Simulation summary

When LiBiHfZrO6 (space group I-4) is calculated with r2SCAN meta-GGA, the computed minimum direct band gap is 2.636 eV.

When Fe3N4 (space group Fd-3m) (in the unit cell of Fe3O4) is calculated with PBE+U, the maximum spin magnetic moment on a single atom is 3.723 μ_B.

We ran GGA-PBE on GeSiO4 (space group Cmmm) (+0.5% biaxial strain in the (100) plane) and found that its mean atomic volume is 8.9 Å3/atom.

When Mo3WS8 (space group Imm2) is calculated with r²SCAN+rVV10 (remark: doubtful: two programs disagree under rev-vdW-DF2), the hole eff. mass (directional harmonic avg.) is 0.728 m0.

We ran GGA-PBE on Pt4GeSi3 (space group Cmc21) and found that its density of states N(E) averaged over approximately E_F ± 0.4 eV is 0.255 states/eV per atom.

When stannite Cu2CdSnSe4 (space group I-42m) (+3% uniaxial strain along [110], other dimensions held) is calculated with GGA-PBEsol, the energy difference ΔE with respect to the unstrained lattice is 6.206 meV/atom and the uniaxial tensile stress (negative in compression) is 2.841 GPa.

We ran HSE06@PBE on HgZnS2 (space group P3m1) (biaxially strained by -2.4% in the (0001) plane) and found that its computed band gap is 1.39 eV.

We ran GGA-PBE on LuBi2O4Cl (space group P4/mmm) (-1% biaxial strain in the (001) plane) and found that its unit-cell edge length a is 3.816 Å, its c-axis length is 9.101 Å, its calculated density is 8.673 g/cc, its mean NN distance is 2.390 Å, its minimum distance from Lu to its nearest neighbors is 2.333 Å and its longest Lu bond length in the first coordination shell is 2.333 Å. In the lab, unstrained LuBi2O4Cl (P4/mmm) shows a = 3.823, c = 8.856 Å (diffraction).

When In2AlN3 (space group Cmc2_1) (biaxially strained by +2% in the (001) plane) is calculated with GGA-PBE, the longest Al bond length in the first coordination shell is 2.002 Å and the lattice strain perpendicular to the (001) planes is -1.358 %.

When SnCd2F6 (space group Cmmm) is calculated with PET-MAD-S 1.6 (machine-learned potential), the bulk modulus B_0 is 98 GPa.

We ran rev-vdW-DF2 on W2Se3Te (space group P3m1) (uniaxial [11-20] strain of -3%) and found that its conduction-band effective mass is 0.45 m0.

We ran HSEsol on Pb2ScNbO6 (space group P4/mmm) and found that its computed minimum direct band gap is 2.399 eV. Experimentally, Pb2ScNbO6 (alloy, Pm-3m) has a band gap of 3.2 eV (optical absorption edge).

We ran r2SCAN meta-GGA on SrCaV2O6 (space group Cmcm) and found that its net magnetization is 0.20 μB per atom.

We ran GGA-PBE on K2TaNbO6 (space group P4/mmm) and found that its heat of formation is -2.58 eV per atom.

We ran GGA-PBEsol on a sheet of GeS2 (+0.8% biaxial strain in its plane) and found that its energy difference ΔE with respect to the unstrained lattice is 1.125 meV/atom and its average in-plane stress (tensile positive) is 0.588 N/m.

We ran MACE-MPA-0 (machine-learned potential) on TaNbCo4 (space group R-3m) (+4.5% biaxial strain in the (0001) plane) and found that its energy difference ΔE with respect to the unstrained lattice is 49.55 meV/atom and its mean in-plane stress (negative in compression) is 13.22 GPa.

We ran rSCAN on PdNiAg2 (space group Pmmm) (magnetic ordering: ferromagnetic) and found that its net magnetization is 0.15 μB per atom.

We ran HSE06 hybrid DFT on a 2D sheet of Sb2SeTe2 and found that its E_vac − E_CBM is 4.34 eV.

We ran GGA-PBE on Ta4C (space group Pm-3m) and found that its density of states N(E) averaged over approximately E_F ± 0.2 eV is 0.830 states/eV per atom, its Hill shear modulus is 30.87 GPa, its aggregate Young's modulus Y (VRH) is 88.70 GPa, its elastic constant C11 is 280.3 GPa, its elastic constant C12 is 209.0 GPa and its elastic constant C44 is 28.05 GPa.

When rock-salt scandium monosulfide is calculated with GGA-PBE, the elastic constant C44 is 33.11 GPa, the ν_H is 0.275, the aggregate compressional wave velocity V_P is 6.904 km/s, the polycrystalline shear wave velocity is 3.848 km/s and the elastic-constant Debye temperature T_D is 488.6 K.

When zirconium carbide (space group Fm-3m) (in the unit cell of TiC) is calculated with GGA-PBE (remark: without LO-TO splitting), the maximum zone-center phonon frequency (no LO-TO splitting) is 636 1/cm.

We ran DFT-LDA on TiWO5 (space group I4mm) (at 16 GPa) and found that its mean atomic volume is 14.7 Å3/atom.

When Zr4RuPt3Si4 (space group Pm) is calculated with GGA-PBE, the unit-cell edge length a is 6.640 Å, the lattice constant b is 3.933 Å, the c-axis length is 7.559 Å, the calculated density is 9.787 g/cc, the mean NN distance is 2.571 Å and the conventional-cell β is 90.28 °.

We ran GGA-PBE on In2GaAlAs4 (space group Pm) (biaxially strained by +1.5% in the (100) plane) and found that its unit-cell edge length a is 6.888 Å, its lattice constant b is 4.271 Å, its c-axis length is 7.382 Å, its calculated density is 4.787 g/cc, its mean NN distance is 2.551 Å and its minimum distance from Al to its nearest neighbors is 2.488 Å.